Calculated properties

Task: estimate the r2SCAN+D3(BJ) result for C10H6S2 (P-1) (at 1 GPa).
Answer: volume 10.4 Å³/atom
Experiment gives C10H6S2 (P-1) at ambient pressure a volume of 11.80 Å³/atom (298 K, diffraction).

Q: What does optB86b-vdW give for tetradymite-type Bi2Te2Se (R-3m) (+1.5% uniaxial strain along [11-20])?
A: The energy relative to the unstrained cell is 1.136 meV/atom and the uniaxial stress, positive in tension is 0.743 GPa.

Q: What does DFT (LDA) give for MnBiAsO$_5$ (#2)?
A: The calculated band gap is 1.54 eV.

Task: estimate the DFT-PBEsol result for Pb4HgTe5 (I4/mmm) (-1% biaxial strain in the (001) plane).
Answer: calculated band gap 0.00 eV

Q: What does DFT-PBEsol give for Na$_4$AuI$_2$Cl (#2)?
A: The calculated smallest direct gap is 2.192 eV.

Q: What does DFT-r2SCAN give for Ga2NSb (P3m1)?
A: The calculated band gap is 0.00 eV.

Q: What does PBEsol+D3(BJ) give for AgCN (P6mm) (remark: doubtful: it relaxed to a cell whose proportions differ from the given one's by over 8%)?
A: The volume is 15.4 Å³/atom.

Q: What does DFT-PBEsol give for CoLa$_2$MnO$_6$ (#148)?
A: The elastic constant C13 is 127.6 GPa, the elastic constant C33 is 289.8 GPa, the elastic constant C44 is 64.94 GPa, the largest spin moment on one atom is 2.620 μB, the Poisson's ratio (Hill average) is 0.371 and the longitudinal speed of sound in a polycrystal is 5.871 km/s.

Task: estimate the r2SCAN+D3(BJ) result for ZrSe$_3$ (#63) (-3% biaxial strain in the (010) plane).
Answer: volume 23.2 Å³/atom
As measured, unstrained ZrSe3 (P21/m) has a volume of 23.89 Å³/atom (diffraction).

Task: estimate the DFT-HSE06 result for AgTlMnTe$_2$ (#22) (at 0.5 GPa).
Answer: calculated band gap 1.48 eV

Task: estimate the DFT-r2SCAN result for Ti$_3$Mo$_5$ (#123) (-1.2% biaxial strain in the (110) plane).
Answer: lattice constant a 3.147 Å, lattice constant c 12.55 Å, density 8.331 g/cm³, mean distance to the nearest neighbour 2.664 Å, shortest distance from Ti to its first shell of neighbours 2.682 Å and longest distance from Ti to its first shell of neighbours 3.147 Å

Q: What does DFT-HSE06 give for BiCsSe$_2$ (#166)?
A: The volume is 34.1 Å³/atom.

Task: estimate the DFT-PBEsol result for V$_4$Pd$_5$Pt$_3$ (#5) (+4.5% biaxial strain in the (001) plane).
Answer: volume 14.6 Å³/atom

Task: estimate the DFT-PBEsol result for Rb$_2$LiCrI$_6$ (#164) (-1.5% biaxial strain in the (0001) plane).
Answer: calculated band gap 1.00 eV

Q: What does r2SCAN0 give for ordered Ba$_{1.5}$Ca$_{0.5}$Ag$_2$SeTeF$_2$ (#107) (+0.8% biaxial strain in the (001) plane)?
A: The calculated smallest direct gap is 2.868 eV.

Q: What does DFT-r2SCAN give for Cd2Mg4S5Se (P3m1) (+1.5% shear strain between [11-20] and [0001])?
A: The electron effective mass is 0.27 m_e.

Task: estimate the TM result for Cu$_7$AgIn (#44) (remark: doubtful: it includes the strain energy of another functional's geometry).
Answer: formation energy 0.04 eV/atom

Q: What does WC give for HfTaVN$_3$ (#156)?
A: The volume is 10.2 Å³/atom.

Q: What does DFT-PBEsol give for Pt$_3$Pd$_2$Cu (#164) (at 6 GPa)?
A: The density of states within about 0.2 eV of the Fermi level is 1.472 states/eV per atom.

Q: What does PET-OMat-S (machine-learned potential) give for HgZn3Se3Te (P3m1)?
A: The shear modulus (Hill average) is 19.10 GPa, the Young's modulus (Hill average) is 50.40 GPa, the elastic constant C11 is 67.67 GPa, the elastic constant C12 is 33.73 GPa, the elastic constant C13 is 31.04 GPa and the elastic constant C33 is 95.48 GPa.

Task: estimate the DFT-HSE06 result for AsO$_2$ (#15).
Answer: calculated band gap 3.51 eV

Q: What does rev-vdW-DF2 give for ZrSeTe (P1)?
A: The density of states within about 0.4 eV of the Fermi level is 0.252 states/eV per atom and the energy relative to the P21/m order is -2.797 meV/atom.

Q: What does PET-OMAD-S (machine-learned potential) give for ordered Hg$_{0.4}$Cd$_{0.6}$Te (#160) (+2% biaxial strain in the (11-20) plane, other dimensions held)?
A: The energy relative to the unstrained cell is 7.436 meV/atom and the mean in-plane stress, positive in tension is 1.669 GPa.

Q: What does DFT-PBEsol give for pyrite-type SnO2 (Pa-3) (+1.12% shear strain between [110] and [001])?
A: The calculated smallest direct gap is 0.864 eV.
As measured, unstrained SnO2 (P42/mnm) has a band gap of 3.47 eV (298 K).